{"formula": "Ba3P2O8", "sg": "R-3m", "xc": "PBE0@PBE", "computed direct gap E_g,dir [eV]": 7.909}
{"formula": "WSSe", "sg": "P3m1, #156", "xc": "PBE+D3(BJ)", "computed direct gap E_g,dir [eV]": 0.996, "experimental value": "WSSe (alloy, P63/mmc): optical gap = 1.77 eV (1 layer, micro-photoluminescence peak)"}
{"formula": "BaSnO3", "sg": "Pm-3m", "case": "on the lattice of BaFeO3", "xc": "WC", "computed direct gap E_g,dir [eV]": 3.021, "experimental value": "unstrained BaSnO3 (cubic perovskite, Pm-3m): smallest direct gap = 3.1 eV (single crystal, optical transmission)"}
{"formula": "Sn₃GeSi₂N₈", "sg": "C2, #5", "case": "+1.6% uniaxial strain along [010], other dimensions held", "xc": "WC", "computed direct gap E_g,dir [eV]": 0.832}
{"formula": "epsilon-gallium monotelluride", "sg": "P6̄m2, #187", "xc": "r2SCAN", "computed direct gap E_g,dir [eV]": 0.877, "experimental value": "GaTe (P63/mmc): smallest direct gap = 1.45 eV (film, optical transmission)"}
{"formula": "germanous oxide", "sg": "P4/nmm, #129", "case": "at 1 GPa", "xc": "r2SCAN", "computed direct gap E_g,dir [eV]": 2.186}
{"formula": "Ba₃SrO₄", "sg": "Pm3̄m, #221", "case": "+4.5% uniaxial strain along [001]", "xc": "HSE06@PBE", "computed direct gap E_g,dir [eV]": 3.537}
{"formula": "AlB₅N₃P₃", "sg": "C2, #5", "xc": "HSE06@PBE", "computed direct gap E_g,dir [eV]": 2.622}
{"formula": "rutile-type silicon(IV) oxide", "xc": "r2SCAN", "computed direct gap E_g,dir [eV]": 5.968, "experimental value": "optical gap = 8.75 eV (single crystal, 290 K, optical absorption threshold)"}
{"formula": "Al3GaAs4", "sg": "P-43m", "xc": "r2SCAN", "computed direct gap E_g,dir [eV]": 1.549, "experimental value": "Ga0.25Al0.75As (alloy, F-43m): smallest direct gap = 2.42 eV (300 K, Schottky barrier photoresponse)"}
{"formula": "Ge₂PBr", "case": "sheet, +2.4% biaxial strain in its plane", "xc": "r2SCAN", "computed direct gap E_g,dir [eV]": 1.421}
{"formula": "InAlO₃", "sg": "R32, #155", "xc": "HSE06", "computed direct gap E_g,dir [eV]": 4.541}
{"formula": "thortveitite-type In2Ge2O7", "sg": "C2/m", "xc": "PBEsol+D3(BJ)", "computed direct gap E_g,dir [eV]": 1.701, "experimental value": "band gap = 4.43 eV"}
{"formula": "HfTiSi₂O₈", "sg": "I4̄m2, #119", "case": "on the lattice of HfZrSi2O8", "xc": "WC", "computed direct gap E_g,dir [eV]": 2.398}
{"formula": "Ga₄PAs₃", "sg": "R3m, #160", "xc": "GW (G0W0 from PBE)", "computed direct gap E_g,dir [eV]": 1.625, "experimental value": "Ga4PAs3 (alloy, F-43m): band gap = 1.72 eV (film, photoluminescence)"}
{"formula": "α-PbO2-type SnO2", "sg": "Pbcn", "xc": "r2SCANh", "computed direct gap E_g,dir [eV]": 2.878, "experimental value": "SnO2 (Pbcn): band gap = 3.74 eV (film, optical transmission)"}
{"formula": "CuScSe₂", "sg": "I4̄2d, #122", "xc": "r2SCAN", "computed direct gap E_g,dir [eV]": 1.471}
{"formula": "hafnium(IV) sulfide", "sg": "P6₃mc, #186", "xc": "PBE+D3(BJ)", "computed direct gap E_g,dir [eV]": 1.885}
{"formula": "matlockite (PbFCl)", "sg": "P4/nmm", "case": "-2.25% biaxial strain in the (001) plane", "xc": "GW (G0W0 from LDA)", "computed direct gap E_g,dir [eV]": 5.521, "experimental value": "unstrained PbFCl (P4/nmm): band gap = 5.2 eV (single crystal, reflection spectroscopy)"}
{"formula": "Mg₂Zn₂S₃Se", "sg": "P3m1, #156", "xc": "LDA", "computed direct gap E_g,dir [eV]": 1.881}
{"formula": "InGa₂N₃", "sg": "Cmc2₁, #36", "xc": "HSE06@PBE", "computed direct gap E_g,dir [eV]": 1.975}
{"formula": "Hf₃SiO₈", "sg": "P2/m, #10", "xc": "PBEsol", "computed direct gap E_g,dir [eV]": 2.808}
{"formula": "CsRbSc₂Se₄", "sg": "C2/m, #12", "case": "-1.5% uniaxial strain along [001]", "xc": "RPBE", "computed direct gap E_g,dir [eV]": 1.489}
{"formula": "Al3Ta3N8", "sg": "Pm", "case": "+0.75% biaxial strain in the (001) plane", "xc": "HSE06@PBE", "computed direct gap E_g,dir [eV]": 3.811}